permanganate of potash [I4̄2m] / r²SCAN+U / density: 2.48 g/cm³ [experiment: KMnO4 (orthorhombic, Pnma): density 2703 kg/m³ (298 K)]
RhNb₃ [Pm3̄n] / r²SCAN+rVV10 / volume: 16.9 Å³/atom [experiment: volume 16.73 Å³/atom (diffraction)]
LuLaGe [P4/nmm] / r²SCAN+rVV10 / density: 7.90 g/cm³ / cohesive energy: 5.04 eV/atom / states at Fermi level: 0.648 per eV per atom
VNaRb₂O₄ [P2₁/m] / HSE06 / theoretical least direct gap: 5.75 eV
AlMoB MAB phase, (010)-oriented surface / r²SCAN+rVV10 / work function: 3.25 eV
titanium disulphide [Immm], (001)-oriented surface / PBE / surface energy: 0.01 J/m2
gallium oxide hydroxide [P2₁2₁2₁] / r2SCAN / binding energy of a hydrogen-like donor: 36.44 meV / orbital radius of a hydrogen-like donor: 16.2 Å / static permittivity that screens a point charge: 12.1
Ca paired with O in Al₁₆Ga₁₈In₂N₃₆ / VASP (HSE06 on PBE+U geometries) / level above the valence edge: 0.5549 eV / barrier to hole capture: 0.00788 eV / log10 of the hole capture coefficient: -7.40 cm³/s / luminescence energy: 2.88 eV
CuNi₄Y [P6̄m2] / r2SCAN / largest atomic moment: 0.38 μB / magnetisation: 0.18 T / size of the spin polarisation at Fermi level: 53 % / lead of parallel spins over the best other order: 12 meV per magnetic atom
MoS2: monolayer MoS2 with 1 Mo and 3 Si added, structure bb6c09 / our DFT code (PBEsol) / energy from the start: -0.45 eV
ZnBa₂AsN [P2₁/m] / r2SCAN / volume: 26.2 Å³/atom
GaSb with 35% AlSb, doped with 10^18.5 cm⁻³ Mg, grown at 520 °C with anion share 0.5 / VASP (PBEsol) / log10 of the holes per cm³: 18.53 / supersaturation: -0.176 eV